As measured, Fe2Gd (Fd-3m) has a formation enthalpy of -0.12 eV per atom (at 298 K, by solution calorimetry). According to DFT (r2SCAN), cubic Laves phase Fe2Gd has a heat of formation of 0.00 eV/atom.
Experimentally, Sc2S3 (Fddd) has a formation enthalpy of -1171.5 kJ/mol (298 K). At the DFT (r2SCAN) level, the scandium sulfide Sc2S3 (space group Fddd) shows a heat of formation of -2.20 eV/atom.
At the hybrid DFT (HSE06) level, P4ON6 (space group Pnnm) shows a heat of formation of -0.61 eV/atom.
According to DFT (r2SCAN), the calcium zinc germanide CaZnGe (space group P-6m2) has a heat of formation of -0.61 eV/atom.
According to r2SCAN+rVV10, FeC6N2H6S2Cl2 (space group C2/c) has a heat of formation of -0.17 eV/atom.
According to r2SCAN+rVV10, SbAs3Te6 (space group P21/m) has a heat of formation of -0.01 eV/atom.
At the DFT (r2SCAN) level, MgNa2GeTe4 (space group I-42m) shows a heat of formation of -0.73 eV/atom.
According to r2SCAN+rVV10, the barium yttrium silver selenide BaYAgSe3 (space group Cmcm) has a heat of formation of -1.82 eV/atom.
According to DFT (r2SCAN), double perovskite MgLa2GeO6 has a heat of formation of -3.12 eV/atom.
According to DFT (r2SCAN), L21 InMnPd2 has a heat of formation of -0.56 eV/atom.
According to r2SCAN+rVV10, Ag2ZnSiTe4 (space group I-4) has a heat of formation of -0.19 eV/atom.
According to DFT (PBEsol), Cr2AlC MAX phase (space group P63/mmc) has a heat of formation of -0.23 eV/atom.
At the DFT (r2SCAN) level, Dy4HgS2 (space group Cmcm) shows a heat of formation of -1.53 eV/atom.
At the r2SCAN+U level, YMnFeO5 (space group Pbam) shows a heat of formation of -2.55 eV/atom.
In the lab, MgS (Fm-3m) shows a formation enthalpy of -1.793 eV/atom (298.15 K). At the DFT (r2SCAN) level, zincblende MgS shows a heat of formation of -1.65 eV/atom.
In the lab, Ti5Si4 (P41212) shows a formation enthalpy of -683 kJ/mol (mass spectrometry). At the DFT (r2SCAN) level, the titanium silicide Ti5Si4 (space group P41212) shows a heat of formation of -0.82 eV/atom.
According to r2SCAN+rVV10, the potassium copper selenide KCuSe2 (space group Pmmm) has a heat of formation of -0.65 eV/atom.
At the DFT (r2SCAN) level, Ca2Sc2FeAl3 intermetallic (space group P4/mmm) shows a heat of formation of -0.12 eV/atom.
According to r2SCAN+rVV10, Na3BP2 (space group P21/c) has a heat of formation of -0.45 eV/atom.
At the DFT (r2SCAN) level, TiBa2OF6 (space group Cc) shows a heat of formation of -3.99 eV/atom.
According to r2SCAN+rVV10, RbGeICl2 (space group Cm) has a heat of formation of -1.30 eV/atom.
According to r2SCAN+rVV10, chalcopyrite AlGaAs2 has a heat of formation of -0.52 eV/atom.
At the DFT (r2SCAN) level, ZrCoGa intermetallic (space group P-62m) shows a heat of formation of -0.53 eV/atom.
At the r2SCAN+rVV10 level, the silver beryllium tin sulfide Ag2BeSnS4 (space group I-4) shows a heat of formation of -0.54 eV/atom.
According to r2SCAN+U, Nb2Ti3Ni3Li4O16 (space group P1) has a heat of formation of -2.59 eV/atom.
At the hybrid DFT (HSE06) level, In2V2O7 (space group C2/m) shows a heat of formation of -2.15 eV/atom.
At the DFT (r2SCAN) level, AlOF (space group Pnma) shows a heat of formation of -3.52 eV/atom.
At the DFT (r2SCAN) level, Th4CS3 (space group Cmmm) shows a heat of formation of -1.69 eV/atom.
At the DFT (r2SCAN) level, Sr2H3I (space group P-3m1) shows a heat of formation of -1.01 eV/atom.
According to DFT (r2SCAN), SrSbF5 (space group Pbcm) has a heat of formation of -3.27 eV/atom.
According to r2SCAN+U, Fe5P4O16 (space group P-1) has a heat of formation of -2.14 eV/atom.
At the DFT (r2SCAN) level, VRu3 intermetallic (space group P63/mmc) shows a heat of formation of -0.12 eV/atom.